Experiment gives Si3N4 (P63/m) a volume of 10.39 Å³/atom (150 K, diffraction). According to LDA, γ-Si3N4 has a volume of 8 Å³ per atom.
According to r²SCAN, PdAu2Sn4 (space group R-3m) (+2% uniaxial strain along [0001]) has a density of states within about 0.2 eV of the Fermi level of 0.395 states/eV per atom, an energy relative to the unstrained cell of 1.806 meV/atom and a uniaxial stress, positive in tension of 1.325 GPa.
According to PBEsol, rhombohedral Ge5S2Se2Te (space group R3m) has a volume of 22 Å³ per atom.
At the PBEsol level, tetragonal IrCuAl6 (space group P4/mmm) (remark: without LO-TO splitting) shows a highest zone-center phonon of 372 cm⁻¹.
According to MACE-MPA-0 (machine-learned potential), tetragonal ScTiNi4Al2 (space group P4/mmm) has a volume of 13 Å³ per atom.
At the PBEsol on HSE06 bands + spin-orbit coupling level, Al4P2AsSb (space group Amm2) (-1.5% biaxial strain in the (001) plane) shows an electron mobility at 300 K (mean over directions) of 721.7 cm²/(V s), an electron mobility at 300 K (in the strained plane, on average) of 587.7 cm²/(V s), an electron mobility at 300 K (normal to the strained plane) of 989.8 cm²/(V s), a hole mobility at 300 K (mean over directions) of 331.4 cm²/(V s), a hole mobility at 300 K (in the strained plane, on average) of 403.9 cm²/(V s) and a hole mobility at 300 K (normal to the strained plane) of 186.4 cm²/(V s).
At the PBEsol level, tetragonal Ru3Si (space group P4/mmm) shows a lattice constant a of 2.799 Å, a lattice constant c of 6.569 Å, a density of 10.69 g/cm³ and a mean distance to the nearest neighbour of 2.516 Å.
According to r²SCAN, rhombohedral ZnAlPS (space group R3m) ((10-10) biaxial strain, ε = -1%) has an energy relative to the unstrained cell of 2.113 meV/atom and a mean in-plane stress, positive in tension of -1.661 GPa.
At the HSE06 level, Ti4CoPd (space group Cmmm) shows a lowest optical phonon at the zone centre (negative if imaginary) of 141.1 cm⁻¹.
At the SevenNet-0 (machine-learned potential) level, PdAu2Zn2 (space group R-3m) (at 3 GPa) shows a lowest optical phonon at the zone centre (negative if imaginary) of 64.81 cm⁻¹.
According to r²SCAN, CdSiP2 chalcopyrite (+3.6% [110] uniaxial strain) has a static dielectric constant of 13.
In the lab, unstrained Cu0.8Ni0.2 (alloy, Fm-3m) shows a resistivity of 26 μΩ cm (295 K, as received). According to PBEsol, monoclinic Cu4Ni (space group C2/m) (with the lattice vectors of Cu4Al) has a phonon-limited resistivity at 300 K of 3 μΩ cm.
At the optB88-vdW level, monoclinic Sr2Sn4Te5S (space group C2/m) shows a formation energy of -0.8 eV per atom.
According to LDA, rhombohedral Zn4HgSTe4 (space group R3m) has a formation energy of -0.4 eV per atom.
According to WC, triclinic NaICl (space group P1) has a theoretical band gap of 1.6 eV.
At the PBEsol level, hcp Mn (remark: without LO-TO splitting) shows a highest zone-center phonon of 148 cm⁻¹.